Simulation summary

| Compound | Symmetry | System | Functional | Remark | Result | measured |
|---|---|---|---|---|---|---|
| trigonal Cr1 N4 Nb1 W2 | P3m1, No. 156 | +1% biaxial strain parallel to (0001) | CHGNet 0.3.0 (machine-learned potential) | - | elastic strain energy 2.655 meV atom⁻¹; mean in-plane stress (negative in compression) 4.044 GPa | - |
| orthorhombic Al1 O6 Sb2 Ti1 | Pmm2, No. 25 | at a pressure of 2.5 GPa | PBEsol | - | net spin moment 0.07 Bohr magnetons per atom | - |
| tetragonal Ge1 Sn1 | I-4m2, No. 119 | - | r2SCAN | - | atomic volume 28.9 Å^3/atom | - |
| tetragonal Ge1 O8 Si1 Sn2 | I-4, No. 82 | - | LDA | - | atomic volume 9.8 Å^3/atom | - |
| monoclinic Ge4 S1 Se3 | Pm, No. 6 | +2.4% biaxial strain parallel to (001) | rSCAN | - | electron effective mass 0.27 m0 | - |
| trigonal Ba1 Cd2 P2 | P-3m1, No. 164 | -0.5% biaxial strain parallel to (11-20) | PBEsol | doubtful | electron effective mass 0.14 m0 | - |
| IrCo2NiAl4 | Pmmm | -1.5% biaxial strain in the (001) plane | PBE | - | net spin moment 0.07 Bohr magnetons per atom | - |
| rhombohedral Bi2 Fe1 O6 Sc1 | R3, No. 146 | +0.75% axial strain in the [0001] direction | HSEsol | not the ground state | net spin moment 0.50 Bohr magnetons per atom | - |
| alpha-BaSnP$_{2}$O$_{8}$ | - | - | PBE | - | atomic volume 14.7 Å^3/atom | volume 14.13 Å³/atom (293 K, diffraction) |
| rhombohedral Al1 Ga1 In5 N7 | R3m, No. 160 | +1.2% biaxial strain parallel to (0001) | PBE | - | calculated VBM–CBM gap 0.00 eV | - |
| monoclinic C1 Mo3 N1 Ta1 | Cm, No. 8 | +1.5% biaxial strain parallel to (001) | PET-OMat-S (machine-learned potential) | - | elastic strain energy 6.158 meV atom⁻¹; mean in-plane stress (negative in compression) 4.902 GPa | - |
| trigonal C1 Ge2 Hf1 Si2 | P3m1, No. 156 | - | PBEsol | - | formation energy 0.14 eV atom⁻¹ | - |